- AuVS2 [R-3m], at 15 GPa: WC cell volume per atom 14.7 A^3/atom; vs experiment: AuVS2 (P63/mmc) at ambient pressure: volume = 16.49 Å³/atom (diffraction)
- Hf2CuCo3 [P63/mmc]: LDA (remark: doubtful) cell volume per atom 12.8 A^3/atom
- Pu5Si3 [I4/mcm]: GGA-PBEsol cell volume per atom 21.1 A^3/atom; vs experiment: volume = 22.16 Å³/atom (diffraction)
- MnFe2MgN [P4/mmm]: MACE-MPA-0 (machine-learned potential) cell volume per atom 11.5 A^3/atom
- C4H8N2O3 [P21], under 1 GPa pressure: MACE-MPA-0+D3(BJ) (machine-learned potential) cell volume per atom 8.0 A^3/atom; vs experiment: C4H8N2O3 (P21) at ambient pressure: volume = 8.03 Å³/atom (90 K, diffraction)
- V5Al [C2/m]: GGA-PBEsol cell volume per atom 13.3 A^3/atom
- VNi3 [P63/mmc]: PET-OMat-S (machine-learned potential) cell volume per atom 11.1 A^3/atom; vs experiment: VNi3 (I4/mmm): volume = 11.31 Å³/atom (diffraction)
- KCaNb2O6 [Cmmm]: SevenNet-0 (machine-learned potential) cell volume per atom 13.2 A^3/atom
- AuCoO2 [P63/mmc], -1.5% uniaxial strain along [0001]: r²SCAN+rVV10 cell volume per atom 10.8 A^3/atom
- TiO [P-62m], (0001)-plane biaxial strain: -1.5%: r²SCAN cell volume per atom 10.1 A^3/atom; vs experiment: unstrained TiO (Fm-3m): volume = 9.89 Å³/atom (diffraction)
- Ni3Au4 [I4/mmm]: PET-OMat-S (machine-learned potential) cell volume per atom 14.8 A^3/atom
- AgInCdSiSe4 [I-4]: PET-OMat-S (machine-learned potential) cell volume per atom 29.6 A^3/atom
- Hf5Fe4Au [P4/mmm]: r²SCAN cell volume per atom 16.0 A^3/atom
- AgAu8In3 [R3m]: PET-OMat-S (machine-learned potential) cell volume per atom 20.6 A^3/atom
- ordered Cu3VS2Te0.5Se1.5 [Cm], (001)-plane biaxial strain: +1%: SevenNet-0+D3(BJ) (machine-learned potential) cell volume per atom 20.2 A^3/atom
- ordered Mg0.25Cd0.375Hg0.375Se0.25Te0.75 [P1]: HSE cell volume per atom 33.4 A^3/atom
- LuAg7O12 [Im-3]: r²SCAN cell volume per atom 11.9 A^3/atom
- Nb2PtNi3 [Pmm2]: r²SCAN cell volume per atom 13.7 A^3/atom
- ordered Ta8Al0.5Ga0.5 [C2/m], under 5 GPa pressure: GGA-PBEsol cell volume per atom 17.0 A^3/atom
- Ag2TiF6 [P-31m]: LDA cell volume per atom 13.5 A^3/atom
- Ti2Fe [I4/mmm], (110)-plane biaxial strain: +1.5%: PET-OMat-S (machine-learned potential) cell volume per atom 14.3 A^3/atom
- Bi3InTe6 [R3m]: PET-OMAD-S+D3(BJ) (machine-learned potential) cell volume per atom 30.6 A^3/atom
- Mg3Cd2ZnTe6 [P-4m2], +0.5% uniaxial deformation along [001]: HSE cell volume per atom 33.4 A^3/atom
- InSn3 [I-42d]: GGA-PBEsol cell volume per atom 26.6 A^3/atom